MoS$_{2}$ (space group #187) / DFT (LDA) / mean atomic volume 18.9 Å^3/atom [observed: MoS2 (R3m): volume = 17.73 Å³/atom (diffraction)]
FePd$_{2}$Pt (space group #123) / r2SCAN+rVV10 / density of states within about 0.4 eV of the Fermi energy 0.709 states/eV per atom / DOS spin polarization near E$_{F}$ -39.40 % / maximum atom-resolved spin moment 3.566 μ_B / ΔH$_{mix}$ relative to FePt$_{3}$ (Pm-3m) and FePd$_{3}$ (Pm-3m) -10.97 meV per atom
Ca2LaNbO6 (space group I4/m) / DFT-PBEsol / lowest optical phonon frequency at Γ (imaginary shown as negative) -200.6 cm-1
SrClBr (space group #166), (11-20) plane strained biaxially by -1% / DFT-PBEsol / low-frequency dielectric constant 8.0
KO$_{3}$At (space group #161) / DFT (LDA) (remark: doubtful) / mean atomic volume 15.7 Å^3/atom
TlScF$_{6}$ (space group #148), ε_[0001] = +1.2%, uniaxial / M06-SX / calculated E$_{g}$ (direct) 7.023 eV
LiSrP (space group #194), constrained to the LiSrAs lattice / mBJ / absorption edge at α = 10 μm⁻¹ 2.754 eV / reflectance at 589 nm 25.66 % / real part of the complex refractive index at 589 nm 3.053 / extinction coefficient k at 589 nm 0.033 / real part of the complex refractive index at 193 nm 1.332 / extinction coefficient k at 193 nm 1.970
Y$_{2}$S$_{3}$ (space group #164) / DFT-PBEsol / mean atomic volume 22.6 Å^3/atom [observed: Y2S3 (P21/m): volume = 23.57 Å³/atom (293 K, diffraction)]
cubic perovskite BaSiO$_{3}$ / AFQMC / cohesive energy E$_{c}$ 5.764 eV per atom
Zr$_{3}$CuZn$_{2}$ (space group #123), constrained to the Ti$_{3}$CuZn$_{2}$ lattice / MACE-MPA-0 (machine-learned potential) / lowest optical phonon frequency at Γ (imaginary shown as negative) 99.79 cm-1
La$_{2}$TaNbSe$_{8}$ (space group #5), constrained to the Lu$_{2}$TaNbSe$_{8}$ lattice / DFT (r2SCAN) / lowest optical phonon frequency at Γ (imaginary shown as negative) 44.90 cm-1
PdAu$_{2}$In (space group #119) / PET-OMAD-S (machine-learned potential) / lowest optical phonon frequency at Γ (imaginary shown as negative) 81.27 cm-1